In experiments on TiO2 (P42/mnm), the volume is 10.39 Å³/atom (300 K, diffraction). Within GGA-PBEsol, titanium dioxide (Pnma) is found to have a volume per atom of 16.6 Å^3/atom.
LaTiSc2O6 (R32) was studied in GGA-PBEsol, where its mass density equals 5.019 g/cm3, its average nearest-neighbor distance ⟨dNN⟩ equals 2.023 Å, its unit-cell parameter a equals 5.549 Å, its unit-cell parameter c equals 13.87 Å and its mean bond length between the Ti site and its 3 nearest neighbours equals 1.948 Å.
Within GGA-PBE, ordered Zr0.5Ti0.5O2 (Cmmm) (biaxially strained by -2% in the (001) plane) is found to have a largest Ti–ligand distance in the first coordination shell of 2.013 Å and an out-of-plane strain ε⊥ for the (001) orientation of 1.422 %.
Within GGA-PBE, ordered Li2Sn0.5Si0.5P2 (Amm2) (pressurized to 6 GPa) is found to have a theoretical Eg of 0.00 eV.
SrAl2TiO6 (I-42m) was studied in LAK, where its directional harmonic mean hole mass ⟨1/mh*⟩⁻¹ equals 1.079 m_e.
Cu2ScAlO4 (C2/m) was studied in SevenNet-0+D3(BJ) (machine-learned potential), where its shear modulus (VRH average) equals 54.17 GPa, its Young's modulus E in the Hill approximation equals 144.3 GPa, its ν_VRH equals 0.332, its longitudinal sound velocity vl (polycrystalline) equals 6.695 km s⁻¹, its aggregate shear-wave velocity VS equals 3.356 km s⁻¹ and its θD from elastic constants equals 498.7 K.
Ga5AlP4As2 (Cm) (-1.5% biaxial strain in the (100) plane) was studied in HSE06@PBE, where its theoretical Eg (direct) equals 2.166 eV.
ordered Al1.5Ga0.5Se3 (R3) was studied in r²SCAN, where its directional harmonic mean hole mass ⟨1/mh*⟩⁻¹ equals 0.502 m_e.
PtPdSi2 (P21/m) (+2.4% uniaxial strain along [001], other dimensions held) was studied in GGA-PBE, where its average DOS within approximately ±0.2 eV of the Fermi level equals 0.273 states/eV per atom.
WV3O8 (Pmmm) was studied in LAK, where its net magnetic moment μ equals 0.35 μB/atom.
Within LDA (VWN), AuAlTe2 (P-3m1) is found to have an average DOS within approximately ±0.2 eV of the Fermi level of 0.375 states/eV per atom and an avg. Fermi velocity vF of 6.432 10⁵ m/s.
BaSrHf2O6 (P4/mmm) (at 3 GPa) was studied in r²SCAN, where its volume strain εV equals -1.616 %.
MoAg (P4/mmm) (+2.4% biaxial strain in the (001) plane, other dimensions held) was studied in PET-OMat-S (machine-learned potential), where its total energy per atom referenced to zero strain equals 21.62 meV per atom and its avg. in-plane stress (+ = tension) equals 8.418 GPa.
ordered Hf0.5Ti0.5S2 (P-4m2) (pressurized to 16 GPa) was studied in GGA-PBE, where its volume per atom equals 17.1 Å^3/atom.
When LiGaS2 (orthorhombic Pna21) is measured, the band gap is 4.15 eV (single crystal, optical absorption). Within GLLB-SC, lithium thiogallate (P-3m1) is found to have a theoretical Eg (direct) of 3.274 eV.
W3Mo5N8 (P-3m1) (-3% biaxial strain in the (0001) plane, other dimensions held) was studied in r²SCAN, where its theoretical Eg equals 0.00 eV.